Computed values

formula	symmetry	system	method	remark	result	experimental value
Cs4CdAsP	R3m	point defect Bi_Cd, 1 in 4	GGA-PBEsol	-	substitution energy 0.6 eV	-
SiO2	P1	-	r²SCAN	-	calculated max. energy gap near EF 6.398 eV; calculated E_LUMO − E_HOMO 6.398 eV	SiO2 (quartz, P3121): band gap = 9.0 eV (approximate)
MgSc2Se4 (magnesium scandium selenide)	I41/amd	point defect Cu_Mg, 1 in 4	GGA-PBEsol	-	a-axis lattice constant 7.759 angstrom; unit cell dimension c 11.10 angstrom; mean dopant-site bond length (CN = 4) 2.415 angstrom; relative change in mean atomic volume -2.235 %	-
Mo	Im-3m	(110) surface, 4.5 Å film	r²SCAN+rVV10	-	calculated energy gap 0.0 eV	bulk Mo (Im-3m): band gap = 0 eV (a metal, no gap)
Ta3AlC2	P63/mmc	W substituting for Ta (6-fold site), 16.7% W	r²SCAN	-	a-axis lattice constant 3.084 angstrom; unit cell dimension c 19.13 angstrom; mean dopant-site bond length (CN = 6) 2.185 angstrom; relative change in mean atomic volume -0.848 %	-
Li2MnTa3O8 (lithium manganese tantalum oxide)	R3m	-	GGA-PBE	-	calculated energy gap 0.0 eV	-
MoN (molybdenum nitride)	P63/mmc	-	r²SCAN	-	atomic volume 10 Å³/atom	MoN (P63mc): volume = 10.01 Å³/atom (diffraction)
ordered W0.5Mo0.5Se1.5Te0.5	C2/m	ultrathin sheet, 1 layer	HSE	-	calculated minimum direct energy gap 1.773 eV	-
FeIrMn2 intermetallic	Fm-3m	point defect Ir_Mn^0, 32-atom cell	GGA-PBE	-	avg. 1NN radial relaxation around the defect (+ outward, − inward) 0.034 angstrom; maximum host-atom displacement Δr_max 0.074 angstrom	-
MnNiTi2O6 (manganese nickel titanium oxide)	R3	-	GGA-PBEsol	not the ground state	calculated energy gap 0.0 eV	-
GeC7	P-43m	-	GGA-PBE	-	a-axis lattice constant 3.865 angstrom	-
W4Mo3 intermetallic	I4/mmm	(110)-oriented surface, 6.7 Å film	r²SCAN	-	surface energy γ 3.4 J/m²	-
(11-20)-oriented ordered Ga0.6Al0.4P surface	R3m	5.8 Å film	revPBE	doubtful: it includes the strain energy of another functional's geometry	surface energy γ 0.8 J/m²	-
(11-20)-oriented CuPt-ordered Ga0.5Al0.5As surface	-	8.0 Å film	GGA-PBE	-	valence band maximum below the vacuum level 5.2 eV	-
C	R-3m	ultrathin sheet, 3 layers	DFT-LDA	-	work function Φ 4.5 eV	C (graphene, P63/mmc): work function = 4.34 eV (monolayer, film)
Ga3P2Sb	P3m1	point defect Zn_Ga (next to 4 P), 16.7% Zn	GGA-PBEsol	-	a-axis lattice constant 3.942 angstrom; unit cell dimension c 10.02 angstrom; mean dopant-site bond length (CN = 4) 2.374 angstrom; relative change in mean atomic volume -1.244 %	-
(11-20)-oriented ordered In0.5Ga0.5P surface	R-3m	7.5 Å film	GGA-PBEsol	-	average nearest-neighbor distance ⟨dNN⟩ 2.454 angstrom; film thickness t from the outermost nuclear positions 5.797 angstrom; minimum interatomic distance 2.398 angstrom	-
CuGaSiO4	Cc	point defect Pb_Cu, 1 in 6	vdW-DF-cx	doubtful: it includes the strain energy of another functional's geometry	substitution energy -0.1 eV	-
WO2 (tungsten oxide)	R3m	-	DFT-LDA	-	calculated energy gap 1.0 eV	-
Si2N2O	Cmc21	B substituting for Si, 1 in 12	MS2	doubtful: it includes the strain energy of another functional's geometry	substitution energy 3.1 eV	-
MgCd3S4	Amm2	neutral S vacancy (next to 4 Cd), 32-atom cell	HSE06@PBE	-	calculated max. energy gap near EF 2.030 eV; calculated E_LUMO − E_HOMO 2.030 eV	-
Cd2HgS3	P3m1	neutral Hg-on-S antisite (site 1 of 6), 36-atom cell, from the pure elements	PET-OMat-S (machine-learned potential)	-	E_form 1.6 eV	-
ordered Si1.5Ge0.5C	I-4m2	-	GGA-PBEsol	-	density of states N(E) averaged over approximately EF ± 0.4 eV 0.206 states/eV per atom	-
chalcopyrite AgInS2	I-42d	Pb substituting for Ag, 1 in 8	r²SCAN	-	substitution energy 1.0 eV	-